DFT results

[DFT (PBEsol)] chalcopyrite CuTe2Tl (remark: without LO-TO splitting): highest phonon wavenumber at q = 0 (without LO–TO splitting) = 183 cm-1
[DFT (PBEsol)] Cd5Hg3S8 in P3m1, (0001) in-plane biaxial strain of -3% (remark: without LO-TO splitting): highest phonon wavenumber at q = 0 (without LO–TO splitting) = 308 cm-1
[rVV10] Se6Sn2Ti in P-31m, lattice fixed to that of TiSn2S6 (remark: without LO-TO splitting): highest phonon wavenumber at q = 0 (without LO–TO splitting) = 270 cm-1
[r2SCAN+D4] Cd3S3SeZn in P3m1, at 1 GPa (remark: without LO-TO splitting): highest phonon wavenumber at q = 0 (without LO–TO splitting) = 315 cm-1
[HSE06 hybrid DFT] CdLaSn in P6_3/mmc (remark: without LO-TO splitting): highest phonon wavenumber at q = 0 (without LO–TO splitting) = 162 cm-1
[PET-OMAD-S (machine-learned potential)] AlTa8 in I4/mmm (remark: without LO-TO splitting): highest phonon wavenumber at q = 0 (without LO–TO splitting) = 311 cm-1
[CHGNet 0.3.0 (machine-learned potential)] Sr2Bi2O7 in Imma, -2.4% uniaxial strain along [001] (remark: without LO-TO splitting): highest phonon wavenumber at q = 0 (without LO–TO splitting) = 569 cm-1
[DFT-LDA] AlCuSe4Sn in I-4 (remark: without LO-TO splitting): highest phonon wavenumber at q = 0 (without LO–TO splitting) = 356 cm-1
[DFT (PBEsol)] chalcopyrite silver gallium telluride (remark: without LO-TO splitting): highest phonon wavenumber at q = 0 (without LO–TO splitting) = 200 cm-1
[r2SCAN meta-GGA] CdPb3S4 in R3m, at 0.5 GPa (remark: without LO-TO splitting): highest phonon wavenumber at q = 0 (without LO–TO splitting) = 285 cm-1
[r2SCAN meta-GGA] BiK2S3SeY in Pm, lattice fixed to that of YTl2BiSeS3 (remark: without LO-TO splitting): highest phonon wavenumber at q = 0 (without LO–TO splitting) = 254 cm-1
[PET-MAD-S 1.6 (machine-learned potential)] A15 Mo3Sn, (110) in-plane biaxial strain of +1.6% (remark: without LO-TO splitting): highest phonon wavenumber at q = 0 (without LO–TO splitting) = 231 cm-1
[rVV10] SiBr4 (silicon tetrabromide) in I-42m (remark: without LO-TO splitting): highest phonon wavenumber at q = 0 (without LO–TO splitting) = 439 cm-1
[DFT (PBEsol)] Ta2TiCN2 in Ama2 (remark: without LO-TO splitting): highest phonon wavenumber at q = 0 (without LO–TO splitting) = 774 cm-1
[r2SCAN+D3(BJ)] Hf2ZrSe6 in R-3 (remark: without LO-TO splitting): highest phonon wavenumber at q = 0 (without LO–TO splitting) = 234 cm-1
[DFT (PBEsol)] AlCuPt2 in Pmmm (remark: without LO-TO splitting): highest phonon wavenumber at q = 0 (without LO–TO splitting) = 300 cm-1
[DFT (PBEsol)] GaNb5 in P2/m, ε_[100] = +0.75%, uniaxial (remark: doubtful: it relaxed to a cell whose proportions differ from the given one's by over 8%; without LO-TO splitting): highest phonon wavenumber at q = 0 (without LO–TO splitting) = 240 cm-1
[r2SCAN+D3(BJ)] Se2Te in C2, ε_[010] = -1.6%, uniaxial (remark: without LO-TO splitting): highest phonon wavenumber at q = 0 (without LO–TO splitting) = 200 cm-1
[DFT (PBEsol)] hexagonal lanthanum oxide (remark: without LO-TO splitting): highest phonon wavenumber at q = 0 (without LO–TO splitting) = 439 cm-1 [lab value: highest zone-centre phonon = 408 cm⁻¹ (single crystal, Raman spectroscopy)]
[vdW-DF-cx] orthorhombic germanium selenide, (001) in-plane biaxial strain of -1.5% (remark: without LO-TO splitting): highest phonon wavenumber at q = 0 (without LO–TO splitting) = 226 cm-1 [lab value: unstrained GeSe (gamma, hexagonal layered, P63mc): highest zone-centre phonon = 269 cm⁻¹ (Raman spectroscopy)]
[DFT (PBEsol)] CoB in P63/mmc (remark: without LO-TO splitting): highest phonon wavenumber at q = 0 (without LO–TO splitting) = 771 cm-1
[DFT (PBEsol)] CaWF6 in P312 (remark: doubtful: differences from other cells or methods may come from unequal k-meshes, smearings or other settings; without LO-TO splitting): highest phonon wavenumber at q = 0 (without LO–TO splitting) = 623 cm-1
[r2SCAN meta-GGA] IrNiPtSi3 in R3m, lattice fixed to that of CoPtNiSi3 (remark: without LO-TO splitting): highest phonon wavenumber at q = 0 (without LO–TO splitting) = 449 cm-1
[DFT (PBEsol)] Rb2LiRhBr6 in P-3m1, +2% uniaxial strain along [11-20] (remark: without LO-TO splitting): highest phonon wavenumber at q = 0 (without LO–TO splitting) = 290 cm-1
[DFT (PBEsol)] Cl5K2STa in I4mm, lattice fixed to that of Rb2TaSCl5 (remark: without LO-TO splitting): highest phonon wavenumber at q = 0 (without LO–TO splitting) = 462 cm-1
[r2SCAN+rVV10] CoI6Pb2 in C2/m (remark: without LO-TO splitting): highest phonon wavenumber at q = 0 (without LO–TO splitting) = 150 cm-1
[DFT (PBEsol)] NbOsP in F-43m (remark: without LO-TO splitting): highest phonon wavenumber at q = 0 (without LO–TO splitting) = 260 cm-1
[DFT (PBEsol)] TaAlAg4 in F-43m (remark: without LO-TO splitting): highest phonon wavenumber at q = 0 (without LO–TO splitting) = 320 cm-1
[HSE06 hybrid DFT] rutile TiO2 in P42/mnm (remark: without LO-TO splitting): highest phonon wavenumber at q = 0 (without LO–TO splitting) = 829 cm-1 [lab value: highest zone-centre phonon = 826 cm⁻¹ (rutile, single crystal, B2g mode)]
[r2SCAN+D3(BJ)] alpha-quartz germanium dioxide, (0001) in-plane biaxial strain of -3% (remark: without LO-TO splitting): highest phonon wavenumber at q = 0 (without LO–TO splitting) = 937 cm-1 [lab value: unstrained GeO2 (P3121): highest zone-centre phonon = 960 cm⁻¹ (Raman)]
[DFT (PBEsol)] CO2 (carbon dioxide) in C2 (remark: without LO-TO splitting): highest phonon wavenumber at q = 0 (without LO–TO splitting) = 1291 cm-1 [lab value: CO2 (alpha-CO2 (cubic), Pa-3): highest zone-centre phonon = 2344 cm⁻¹ (film, 65 K, infrared transmission spectroscopy)]
[r2SCAN meta-GGA] FeGa3 (iron trigallide) in P4_2/mnm (remark: without LO-TO splitting): highest phonon wavenumber at q = 0 (without LO–TO splitting) = 346 cm-1 [lab value: highest zone-centre phonon = 332 cm⁻¹ (at 300 K, by infrared reflectance, on a single crystal)]